RbLiIrCl₆ (P312, no. 149) was studied in MACE-MPA-0 (machine-learned potential), where its elastic constant C44 equals 6.98 GPa, its Hill-averaged Poisson ratio equals 0.305, its aggregate compressional wave velocity VP equals 2.579 km s⁻¹, its S-wave velocity of the polycrystalline material equals 1.365 km s⁻¹ and its Debye temperature (elastic) equals 145.6 K. Within r2SCAN+D3(BJ), C₁₂H₁₀N₂Te₂ (P1, no. 1) (at 3 GPa) is found to have a volume of 10.1 Å³/atom. Within revTPSS, VO (R-3m) (started as R-3m) is found to have a volume of 8.8 Å³/atom. Experiment gives VO (Fm-3m) a volume of 8.74 Å³/atom (diffraction). Within GGA-PBEsol, NbNi₂Al₈ (Immm, no. 71) is found to have a calculated band-gap energy of 0.00 eV. Within PET-OMat-S (machine-learned potential), RbTlZn₂Bi₂ (P-3m1, no. 164) is found to have a K0 of 21 GPa. Ba3AlO4F (I4/mcm) (on the lattice of Sr3AlO4F) was studied in r²SCAN, where its conduction-band effective mass equals 0.78 m_e. Within GGA-PBEsol, Zr3Fe2Cu (Cmmm) (+2% biaxial strain in the (001) plane, other dimensions held) is found to have an average DOS within approximately ±0.2 eV of the Fermi level of 0.708 states/eV per atom, an energy difference ΔE with respect to the unstrained lattice of 13.11 meV atom⁻¹ and a mean in-plane stress (negative in compression) of 6.549 GPa. Within GGA-PBEsol, Hf₂V₃Os (R-3m, no. 166) is found to have an E_form of -0.35 eV atom⁻¹. Within r²SCAN, Ti₂Cu₃Ni (Cmmm, no. 65) is found to have an E_form of -0.02 eV atom⁻¹. Within HSE, Ge2Bi2Te5 (Cm) (+0.8% biaxial strain in the (100) plane) is found to have a volume of 33.4 Å³/atom. LaCrCl₂F₄ (I4/mmm, no. 139) (no spin) was studied in PBEsol+U (remark: doubtful: it includes the strain energy of another functional's geometry), where its ΔE vs. ferromagnetic start equals 3307 meV per Cr atom. Within r2SCAN+D3(BJ), AgNCO (P2₁/m, no. 11) (at 4.5 GPa) is found to have an a-axis lattice constant of 3.113 Å, a lattice constant b of 5.868 Å, a length of lattice vector c of 5.487 Å, a density ρ of 4.988 g/cc, an average nearest-neighbor distance of 1.426 Å and a minimum first-shell coordination distance d_min of C of 1.194 Å. Measurements on AgNCO (P21/m) find a = 5.474, b = 6.378, c = 3.417 Å (neutron powder diffraction, on the paper's own axes). Measurements on AgNCO (P21/m) at ambient pressure find a density of 4 g/cm³ (293 K). PtTa₂O₆ (P4₂/mnm, no. 136) was studied in rSCAN (remark: doubtful: a missing or small moment may come from starting with too little spin, or none), where its average DOS within approximately ±0.4 eV of the Fermi level equals 0.434 states/eV per atom. Ni₂PdAl (P4/mmm, no. 123) was studied in GGA-PBEsol, where its softest optical mode frequency at q = 0 (negative if unstable) equals 153.8 cm^-1. Within GGA-PBEsol, Sc₂Cu₂S₅ (P4₂/m, no. 84) is found to have a volume of 17.8 Å³/atom. Within GGA-PBEsol, V₅MoFe₄ (P4/mmm, no. 123) is found to have an average DOS within approximately ±0.2 eV of the Fermi level of 1.111 states/eV per atom, a highest spin magnetic moment among all atomic sites of 0.897 Bohr magnetons, an E_MCA (positive: easy axis, negative: easy plane) of -0.005 meV atom⁻¹, a magneto-crystalline anisotropy energy (MAE) per volume (positive values favour an easy axis) of -0.062 MJ/m³, a M_orb for the most magnetic atomic species of 0.015 Bohr magnetons and a VRH shear modulus G of 77.74 GPa.